First-principles data

* In3N2As (space group I-4m2): r2SCAN meta-GGA density 6.445 g/cm³, mean distance to the nearest neighbour 2.270 Å, lattice constant a 3.814 Å, lattice constant c 15.85 Å, mean distance from the N site to its 4 nearest neighbours 2.214 Å
* Ag3Cu4 (space group I4/mmm), -3% biaxial strain in the (001) plane: r2SCAN+D3(BJ) density of states within about 0.2 eV of the Fermi level 0.283 states/eV per atom
* WTaCo3Ir (space group R3m): DFT (PBEsol) energy of formation -0.2 eV/atom
* ScNbBi (space group I4/mmm), on the lattice of ScZrBi: MS2 density of states within about 0.2 eV of the Fermi level 0.765 states/eV per atom
* Te2AsPCl2 (space group Cm): r2SCAN+D3(BJ) mean electron mass 0.28 m_e
* Co4Rh (space group I4/m), at 4 GPa: DFT (PBEsol) volume 11 Å³/atom
* SnGe5S6 (space group P2/m): DFT (PBEsol) calculated band gap 0.0 eV
* ordered LaPd2Ga0.5Al1.5 (space group P-4m2), -3.6% uniaxial strain along [001], other dimensions held: r2SCAN+SOC density of states within about 0.2 eV of the Fermi level 0.549 states/eV per atom, uniaxial stress, positive in tension -5.472 GPa
* Fe5Co2Ni (space group Cmm2): r2SCAN meta-GGA density of states within about 0.2 eV of the Fermi level 0.666 states/eV per atom, spin polarisation near the Fermi level -60.50 %, largest spin moment on one atom 2.727 μB
* zircon-type LuVO4 (space group I41/amd), -1% uniaxial strain along [110]: DFT (PBEsol) (remark: doubtful) hole mass (harmonic mean over directions) 6.778 m_e
* SnPbCd2Br4I4 (space group P-1), +2.25% biaxial strain in the (100) plane, other dimensions held: r2SCAN+rVV10+SOC mean electron mass 0.65 m_e
* Zr4NiGaN2 (space group P-6m2): r2SCAN meta-GGA density of states within about 0.2 eV of the Fermi level 0.687 states/eV per atom
* Na2SnBr4 (space group Cmmm): WC calculated smallest direct gap 2.831 eV
* C6Cl8O4 (space group P-1), at 3 GPa: r2SCAN+D3(BJ) volume 16 Å³/atom
* AlSe, sheet, +1% biaxial strain in its plane: r2SCAN meta-GGA electron affinity 3.8 eV
* Mg2AgAlTe4 (space group I-42m): r2SCAN meta-GGA volume 32 Å³/atom
* Mg2CdAs2O8 (space group P-1): AM05 (remark: doubtful) hole mass (harmonic mean over directions) 3.485 m_e
* C4H4O2 (space group P21), at 0.5 GPa: SOGGA11 (remark: doubtful) hole mass (harmonic mean over directions) 3.681 m_e
* VMnPt4Al2 (space group P4mm), +2.25% shear strain between [100] and [001]: PET-OMat-S (machine-learned potential) energy relative to the unstrained cell 1.837 meV/atom, shear stress 1.761 GPa
* Ti8CuPdZn2 (space group I4/mmm): DFT (PBEsol) lowest optical phonon at the zone centre (negative if imaginary) 84.85 cm⁻¹
* BaCuTe2 (space group P4/nmm), +1% biaxial strain in the (001) plane: DFT (PBEsol) volume 30 Å³/atom
* C10H6N4O4 (space group Fmmm), at 1 GPa: HSE06+D3(BJ) volume 9 Å³/atom; vs experimental value: C10H6N4O4 (Fmmm) at ambient pressure: volume = 9.86 Å³/atom (293 K, diffraction)
* NbCo3Al2 (space group P4/mmm): MACE-MPA-0 (machine-learned potential) (remark: without LO-TO splitting) top optical phonon 346 cm-1
* AsS (space group P63mc): SCAN+rVV10 calculated band gap 0.0 eV; vs experimental value: AsS (α-realgar, P21/c): band gap = 2.4 eV